Calculated properties

NbAu5 in Cmmm, orthorhombic, -0.8% uniaxial strain parallel to [001]
functional: r2SCAN+D3(BJ)
volume: 17.3 Å³ per atom

LaMgNi2Ga2 in P-3m1, trigonal, pressurized to 3 GPa
functional: GGA-PBEsol
density of states within about 0.2 eV of the Fermi level: 0.602 states/eV per atom

L12 CrNi3 in Pm-3m, -2% uniaxial strain along [001]
functional: MEAM (force field)
lowest optical phonon at the zone centre (negative if imaginary): 182.6 cm⁻¹

Ti3RuCd2 in P4/mmm, tetragonal
functional: r2SCAN meta-GGA
remark: doubtful; without LO-TO splitting
highest zone-center phonon: 286 cm⁻¹

ScTa3Zr2 in P-62m
functional: GGA-PBEsol
formation energy: 0.24 eV per atom

Zr5TaC2N4 in P-6m2
functional: GGA-PBEsol
lowest optical phonon at the zone centre (negative if imaginary): 74.67 cm⁻¹
resistivity from phonons at 300 K (in the basal plane): 26.83 μΩ cm
resistivity from phonons at 300 K (along c): 19.97 μΩ cm
electron-phonon coupling constant λ: 0.346
electrons' mean free path at 300 K: 9.493 nm

SrMg2O3 in Immm
functional: HSE06 hybrid DFT
theoretical smallest direct gap: 4.922 eV

Ca2Mn4N2AsP in Amm2, orthorhombic
functional: PET-OMat-S (machine-learned potential)
remark: not the ground state
transverse speed of sound in a polycrystal: 3.604 km/s
elastic Debye temperature: 502.9 K

GeHf2SiSb2 in P-4m2, tetragonal, fixed GeNb2SiSb2 cell
functional: HSE06 hybrid DFT
density of states within about 0.2 eV of the Fermi level: 0.257 states/eV per atom

TaNbBi2 in Pmm2, orthorhombic, (010) biaxial strain, ε = +2%
functional: PET-MAD-S 1.6 (machine-learned potential)
energy relative to the unstrained cell: 8.679 meV/atom
mean in-plane stress, positive in tension: 2.937 GPa

CaRhNiSi2 in I-4m2, tetragonal, -1.2% uniaxial strain parallel to [110]
functional: HSE06 hybrid DFT
remark: without LO-TO splitting
highest zone-center phonon: 396 cm⁻¹

Tl2LiIrCl6 in I4/m, tetragonal
functional: GGA-PBEsol
mean electronic relative permittivity: 4.793
long-wavelength refractive index (mean over directions): 2.189

CaPt3B in P4mm, tetragonal, fixed LaPt3B cell
functional: r2SCAN meta-GGA
phonon-limited resistivity at 300 K: 18.0 μΩ cm

Mg3BN3 (magnesium boronitride) in P6_3/m, hexagonal
functional: PET-OMAD-S (machine-learned potential)
volume: 10.1 Å³ per atom
experiment: Mg3BN3 (P63/mmc): volume 12.46 Å³/atom (diffraction)

CuPtF6 in R-3, rhombohedral, +2% uniaxial deformation along [0001], cell otherwise fixed
functional: GGA-PBEsol
magnetic moment: 0.12 μB per atom

LaCoNiGa5 in Imm2, orthorhombic
functional: r2SCAN meta-GGA
mean distance from Ni to its 7 nearest neighbours: 2.436 Å

Ga3AsBi2 in I-4m2, tetragonal, fixed Ga3AsSb2 cell
functional: r2SCAN meta-GGA
density of states within about 0.2 eV of the Fermi level: 0.021 states/eV per atom

ZrS3 (zirconium trisulphide) in P2_1/m, monoclinic, +2.25% uniaxial strain parallel to [100]
functional: GFN1-xTB (tight binding)
remark: doubtful: it relaxed to a cell whose proportions differ from the given one's by over 8%
energy relative to the unstrained cell: 2.577 meV/atom
uniaxial stress, positive in tension: 1.812 GPa

CdZn4S4Se in R3m, rhombohedral
functional: GGA-PBEsol
theoretical smallest direct gap: 0.729 eV

Ti3Si2 in P4/mbm
functional: BEEF-vdW
density of states within about 0.2 eV of the Fermi level: 0.877 states/eV per atom

TaW3Mo3Al in R3
functional: HISS
density of states within about 0.2 eV of the Fermi level: 0.676 states/eV per atom

SiGeO4 in P1, triclinic, pressurized to 6 GPa
functional: r2SCAN meta-GGA
volume: 11.4 Å³ per atom

monoclinic silver(I) carbonate, pressurized to 2.5 GPa
functional: DFT-LDA
theoretical band gap: 0.56 eV
experiment: Ag2CO3 (monoclinic, P21/m) at ambient pressure: band gap 2.5 eV

PNO in Cc, +2% biaxial strain in the (001) plane
functional: GGA-PBEsol
volume: 13.1 Å³ per atom